First-principles data

monoclinic ordered Hf$_{0.5}$Zr$_{2.5}$C$_{2}$ (C2/m) by MACE-MPA-0 (machine-learned potential) -> lowest q = 0 optical phonon frequency ν$_{opt}$ (minus sign if imaginary) 125.2 cm^-1
monoclinic PbSn$_{5}$Te$_{6}$ (C2/m) by SCAN+rVV10 (remark: doubtful: the gap is so narrow that the bands may be crossed or inverted) -> calculated bandgap 0.1 eV
Tl2ReCl6 (Fm-3m), Te substituting for Cl, 1 in 24 by DFT (LDA) (remark: not the ground state; doubtful: the moment doesn't fit the electron count, so bands are partly filled on this k-mesh) -> calculated gap between the highest occupied and lowest unoccupied levels 0.000 eV
monoclinic Cr$_{3}$MnO$_{8}$ (Cm) by r2SCAN+rVV10 -> ΔH$_{f}$ -2.1 eV per atom
triclinic Sb$_{4}$In$_{2}$Se$_{7}$SCl$_{2}$ (P1) by DFT-HSE06 -> calculated bandgap 1.5 eV
hexagonal Pt$_{2}$Si$_{3}$ (P6$_{3}$/mmc), Au$_{\mathrm{Si}}$ defect (4-fold site), on 1 of 18 sublattice sites by DFT-HSE06 (remark: doubtful: it includes the strain energy of another functional's geometry) -> ΔE$_{sub}$ 1.1 eV
orthorhombic ordered Cs$_{0.5}$Rb$_{0.5}$SrCl$_{3}$ (Cmmm) by DFT-PBEsol -> direction-averaged optical dielectric constant 2.643, orientationally averaged refractive index in the long-wavelength limit 1.626
monoclinic ordered In$_{0.25}$Al$_{0.75}$Sb (Cm), (010) face, 11.1 Å thick film by DFT-HSE06 -> surface energy per unit area 0.6 J/m²
trigonal Au$_{5}$CuSn$_{6}$ (P$\bar{3}$1m), (11$\bar{2}$0) face, 7.4 Å thick film by DFT-PBEsol -> surface energy per unit area 0.8 J/m²
CaLa2ZrO6 (P21/c), (010) surface, 12.0 Å film by DFT-PBEsol -> conduction band minimum below the vacuum level 2.0 eV
monoclinic Hf$_{2}$NiP (P2$_{1}$/m), (010) face, 7.1 Å thick film by DFT (LDA) -> workfunction 3.6 eV
triclinic InGa$_{6}$AsSb$_{6}$ (P1), neutral As$_{\mathrm{i}}$ defect, 42-atom simulation cell, with respect to the elemental phases by DFT (LDA) (remark: doubtful: it includes the strain energy of another functional's geometry) -> energy of formation 1.7 eV
orthorhombic LaCoC$_{2}$ (Amm2), Rh$_{\mathrm{Co}}$ defect, on 1 of 8 sublattice sites by DFT-HSE06 -> ΔE$_{sub}$ -1.0 eV
tetragonal Ti$_{2}$Ag$_{3}$AuGa$_{2}$ (P4mm) by MACE-MPA-0 (machine-learned potential) -> polycrystalline transverse sound velocity 1.575 km/s, θ$_{D}$ from elastic constants 205.5 K
tetragonal Zr$_{4}$IrPt (P4/mcc), (101) face, 8.4 Å thick film by DFT-HSE06 -> workfunction 3.6 eV
tetragonal Cr$_{2}$Mn$_{3}$Al (P4/mmm), (101) face, 10.6 Å thick film by DFT-PBEsol (remark: doubtful) -> mean density of states in a window of roughly ±0.2 eV centred on E$_{F}$ 0.878 states/eV per atom, DOS spin polarization near E$_{F}$ -24.88 %, highest spin moment of any atom 2.999 μ_B
tetragonal Nb$_{3}$Si$_{2}$ (P4/mbm) by DFT-HSE06 -> calculated bandgap 0.0 eV
rhombohedral FeNi$_{2}$GeO$_{6}$ (R3), Al$_{\mathrm{Ge}}$ defect, on 1 of 4 sublattice sites by DFT-HSE06 (remark: doubtful: the cell isn't fully relaxed) -> mean density of states in a window of roughly ±0.4 eV centred on E$_{F}$ 0.064 states/eV per atom, DOS spin polarization near E$_{F}$ 99.99 %, total spin magnetic moment of the cell 31 μ_B, highest spin moment of any atom 4.145 μ_B
tetragonal Mg$_{2}$Au$_{9}$Zn (P4/mmm), Hg$_{\mathrm{Au}}$ defect (site 1 of 4), on 1 of 18 sublattice sites by PET-OMAD-S (machine-learned potential) -> ΔE$_{sub}$ 0.4 eV
Mg3Pd5AuZn3 (Imm2) by DFT-PBEsol -> bulk modulus B$_{0}$ 132 GPa
monoclinic ordered In$_{0.1}$Ga$_{0.7}$Al$_{0.2}$As$_{0.2}$Sb$_{0.8}$ (Pm) by PET-OMat-S+D3(BJ) (machine-learned potential) -> G$_{VRH}$ 27.60 GPa, Young's modulus E in the Hill approximation 70.14 GPa, Γ-point frequency of the computational cell's topmost phonon branch 357.4 cm^-1, ΔE$_{mix}$ vs. R3m In$_{4}$AlAsSb$_{4}$ and R3m Ga$_{4}$AlAsSb$_{4}$ 8.660 meV/atom, Poisson's ratio from the Hill-averaged bulk and shear moduli 0.271, empirically estimated Vickers hardness 4.167 GPa
hexagonal UFeGa (P$\bar{6}$2m) by DFT-r2SCAN (remark: doubtful) -> total magnetic moment per atom 0.2 μB per atom
tetragonal CuCoAs (P4/nmm), neutral V$_{\mathrm{As}}$ defect, periodic cell with 24 atoms by DFT-r2SCAN -> mean density of states in a window of roughly ±0.4 eV centred on E$_{F}$ 0.485 states/eV per atom, total spin magnetic moment of the cell 0.004 μ_B, highest spin moment of any atom 0.003 μ_B
Ti4Nb4Mo4CoCu3 (P-43m) by DFT-PBEsol -> volume 15 A^3/atom
tetragonal AcZn$_{2}$PN$_{4}$ (I$\bar{4}$2m), neutral He$_{\mathrm{i}}$ defect, periodic cell with 32 atoms by HSEsol -> calculated max. energy gap near E$_{F}$ 2.732 eV, calculated gap between the highest occupied and lowest unoccupied levels 2.732 eV
Ruddlesden-Popper strontium orthostannate (I4/mmm) by HSE06+BSE -> real part of the complex refractive index at 589 nm with excitonic effects 2.036
orthorhombic Ra$_{2}$MgSb$_{2}$ (Ibam), Ba$_{\mathrm{Ra}}$ defect, on 1 of 12 sublattice sites by RS-DDH -> calculated max. energy gap near E$_{F}$ 1.229 eV, calculated gap between the highest occupied and lowest unoccupied levels 1.229 eV
cubic IrRhCuSi (F$\bar{4}$3m) by vdW-DF-cx -> mean density of states in a window of roughly ±0.4 eV centred on E$_{F}$ 0.426 states/eV per atom
Sn3GeO8 (Pmmm), N substituting for O (site 4 of 4), 1 in 16 by DFT-r2SCAN -> ΔE$_{sub}$ 4.7 eV
hexagonal tantalum diboride by WC -> volume 9 A^3/atom [experimental value: volume 8.81 Å³/atom (diffraction)]
tetragonal RuIr$_{2}$Co (I$\bar{4}$m2) by DFT-PBEsol -> elastic constant C$_{33}$ 575.7 GPa, elastic constant C$_{44}$ 256.8 GPa, Poisson's ratio from the Hill-averaged bulk and shear moduli 0.250
cubic Hf$_{4}$Co$_{7}$Ge$_{6}$ (Im$\bar{3}$m), Ti$_{\mathrm{Hf}}$ defect, on 1 of 8 sublattice sites by DFT-r2SCAN -> mean density of states in a window of roughly ±0.4 eV centred on E$_{F}$ 0.521 states/eV per atom